r2SCAN run on Sc-Ni-Ru compound Sc₈Ni₂Ru in C2/m, no. 12, (201) facet finished: r2SCAN molecular adsorption energy of CH₄ = -0.18 eV
r2SCAN+rVV10 run on aluminum sulfide AlS in R-3m, no. 166 finished: V/N = 23.5 Å³/atom
r2SCAN run on Sr₃OTe₂ in Pnma, no. 62 finished: E_f = -2.30 eV per atom
r2SCAN+rVV10 run on iridium sulfide Ir₃S₈ in R-3, no. 148, (10-11) facet finished: surface energy per unit area = 1.17 J/m2
RPBE run on hafnium gallium nitride Hf₃GaN in Cmcm, no. 63, (130) facet finished: H adsorption energy (RPBE) = -1.13 eV
r2SCAN run on yttrium bismuth hafnium oxide Y₆Bi₁₇HfO₃₆ in P1, no. 1 finished: E_f = -1.97 eV per atom
r2SCAN run on LaMg6Sn2 in P-3m1 finished: net magnetic moment μ = 0.00 μ_B/atom
r2SCAN+rVV10 run on lead cobalt tin telluride Pb₃CoSn₁₂Te₁₆ in R3m, no. 160 finished: E_f = -0.28 eV per atom
r2SCAN run on yttrium vanadium oxide YV₃O₉ in C222₁, no. 20 finished: density = 3.38 g cm⁻³, energy above the convex hull of competing phases = 63 meV atom⁻¹, cohesive energy = 6.15 eV per atom
r2SCAN+U run on GdCrTeO6 in P-31c finished: rigidity modulus = 75 GPa, modulus of elasticity in tension = 193 GPa
r2SCAN+U run on strontium copper cobalt oxide Sr₁₅Cu₈CoO₂₄ in C2, no. 5 finished: density = 5.50 g cm⁻³, energy above the convex hull of competing phases = 38 meV atom⁻¹
r2SCAN+U run on magnesium vanadium oxide MgVO₃ in P-1, no. 2 finished: V/N = 10.0 Å³/atom; vs experiment: MgVO3 (Cmmm): volume 13.88 Å³/atom (diffraction)
a calculation of effective masses (r2SCAN on HSE06's structure, without spin-orbit coupling) run on zinc aluminum selenide Zn₃Al₂Se₆ in C2, no. 5 finished: electron density-of-states effective mass = 0.18 mₑ, m*_DOS,h = 5.73 mₑ, average effective mass of holes = 1.91 mₑ, minimum CB to CB+1 separation ΔE_min around the CBM = 0.79 eV, effective electron mass mn* in the direction of lowest mass = 0.18 mₑ, largest principal value of the conduction-band effective mass tensor = 0.19 mₑ
r2SCAN run on stishovite (SiO₂) finished: calculated electronic band gap = 6.51 eV; vs experiment: optical gap 8.75 eV (single crystal, 290 K, optical absorption threshold)
r2SCAN run on pyrochlore Y₂Ti₂O₇ in Fd-3m, no. 227 finished: density = 4.98 g cm⁻³, energy above the convex hull of competing phases = 9 meV atom⁻¹, cohesive energy = 7.05 eV per atom; vs experiment: density 5.03 g/cm³ (pyrochlore, directly measured density)
r2SCAN run on sodium thallium gadolinium chloride Na₂TlGdCl₆ in R-3, no. 148 finished: E_f = -2.10 eV per atom
r2SCAN+rVV10 run on barium chromium oxide BaCr₂O₄ in P2₁/m, no. 11 finished: density = 5.68 g cm⁻³, cohesive energy = 5.68 eV per atom; vs experiment: BaCr2O4 (orthorhombic): density 4.9 g/cm³
r2SCAN run on lithium barium lutetium sulfide LiBaLuS₃ in C2/m, no. 12 finished: B0 = 57 GPa
r2SCAN run on Sc-V-Al compound ScV₂Al₂₀ in Fd-3m, no. 227 finished: B0 = 103 GPa
the study of adsorption in HSE06+D4 (starting from r2SCAN's structures) run on GaSiO₃ in P-31m, no. 162, (10-11) facet finished: H₂O adsorption energy (HSE06+D4) = -1.37 eV, NH₃ adsorption energy (HSE06+D4) = -1.67 eV, HSE06-D4 relative adsorption energy ΔΔE_ads(H₂O − NH₃) = 0.30 eV
r2SCAN run on ThHg3 in P63/mmc finished: V/N = 24.9 Å³/atom; vs experiment: volume 23.94 Å³/atom (diffraction)
r2SCAN+rVV10 run on Na3Mg2In3 in P-62m finished: calculated electronic band gap = 0.00 eV
HSE06+D3 run on Mg₂Te₃O₈ in C2/c, no. 15 finished: V/N = 14.0 Å³/atom
r2SCAN run on BeCdGe₂As₄ in I-4, no. 82 finished: B0 = 68 GPa